Computed values

We ran DFT (r2SCAN) on LaZn2Ga5 in Immm and found that its average volume per atom is 19 Å^3/atom.

When Hf2ZrNi in No. 123 is calculated with DFT (r2SCAN), the average volume per atom is 19 Å^3/atom.

When τ-boride Ta2Co21B6 is calculated with DFT (r2SCAN), the average volume per atom is 10 Å^3/atom.

We ran DFT (r2SCAN) on La3CuAl3Sn2 in No. 189 and found that its average volume per atom is 25 Å^3/atom.

When Mg2ZrIn in No. 123 is calculated with DFT (r2SCAN), the average volume per atom is 21 Å^3/atom.

We ran DFT (r2SCAN) on CmAtO5 in No. 15 and found that its average volume per atom is 16 Å^3/atom.

When Ba2MgRe2N6 in R-3m is calculated with DFT (r2SCAN), the average volume per atom is 18 Å^3/atom.

We ran r2SCAN+rVV10 on C6H12CoN8O8 in No. 2 and found that its average volume per atom is 10 Å^3/atom. Experiment gives it a volume of 10.49 Å³/atom (123 K, diffraction).

We ran DFT (r2SCAN) on Mg2Ti2Pt3 in No. 160 and found that its average volume per atom is 17 Å^3/atom.

We ran r2SCAN+rVV10 on NaSr3Cl7 in No. 63 and found that its average volume per atom is 29 Å^3/atom.

When Rb2VTeSe2 in No. 12 is calculated with r2SCAN+rVV10, the average volume per atom is 35 Å^3/atom.

When CaPt2Al3 in No. 12 is calculated with DFT (r2SCAN), the average volume per atom is 18 Å^3/atom.